Computed values

At the PET-OMat-S+D3(BJ) (machine-learned potential) level, CuTaS3 (copper tantalum sulfide) (Pnma) (biaxially strained by -1.2% in the (001) plane) shows a volume of 18.7 Å³/atom. In the lab, unstrained CuTaS3 (Pnma) shows a volume of 19.80 Å³/atom (diffraction). According to GGA-PBEsol, CuV2O6 (P-1) (remark: doubtful) has a calculated band gap of 0.41 eV. At the DFT-LDA level, alumina (Al2O3) (R3m) shows a volume of 8.9 Å³/atom. Experimentally, Al2O3 (R-3c) has a volume of 8.48 Å³/atom (diffraction). At the SevenNet-0 (machine-learned potential) level, CHfN2Ta2 (P3m1) shows a volume of 11.3 Å³/atom. At the CHGNet 0.3.0+D3(BJ) (machine-learned potential) level, CdSnO2 (cadmium tin oxide) (P4mm) (under 2 GPa) (remark: doubtful: it relaxed to a cell whose proportions differ from the given one's by over 8%) shows a volume of 14.9 Å³/atom. According to DFT-LDA, Ge2SiSn (P3m1) (+2% equibiaxial strain in (0001), other strain components zero) has a density of states within about 0.2 eV of the Fermi level of 0.056 states/eV per atom, an energy relative to the unstrained cell of 9.493 meV/atom and a mean in-plane stress, positive in tension of 3.098 GPa. At the MACE-MPA-0 (machine-learned potential) level, beta-silicon nitride (biaxially strained by +1.2% in the (0001) plane) shows a volume of 10.8 Å³/atom. In the lab, unstrained Si3N4 (P63/m) shows a volume of 10.42 Å³/atom (diffraction). At the AM05 level, BaSrHf2O6 (barium strontium hafnium oxide) (P4/mmm) (+2% uniaxial deformation along [001]) (remark: doubtful) shows a hole mass (harmonic mean over directions) of 1.226 m_e.